DFT results

| Formula | Symmetry | System | Theory | Volume [Å³ per atom] | experiment |
|---|---|---|---|---|---|
| Mn4Ni3Pd | Im-3m | - | SevenNet-0 (machine-learned potential) | 13.5 | - |
| ordered Hg$_{0.5}$Cd$_{0.5}$Se | P3m1 | external pressure of 4 GPa | MS2 | 27.1 | - |
| V2GeSn | P3m1 | - | DFT-PBE | 19.8 | - |
| TaW$_{2}$Mo | P2/m | -2% axial strain in the [010] direction | DFT-PBEsol | 15.9 | - |
| Ru$_{4}$Co$_{3}$ | R3 | external pressure of 10 GPa | CHGNet 0.3.0 (machine-learned potential) | 12.2 | - |
| stishovite (SiO$_{2}$) | - | - | MACE-MPA-0 (machine-learned potential) | 8.1 | volume = 7.75 Å³/atom (diffraction) |
| Ge$_{2}$ZrTiO$_{8}$ | P2 | ε$_{biax}$ = +1.5% in the (001) plane | MACE-MPA-0+D3(BJ) (machine-learned potential) | 12.0 | - |
| In$_{3}$AlSb$_{2}$P$_{2}$ | Amm2 | - | DFT-PBE | 29.6 | - |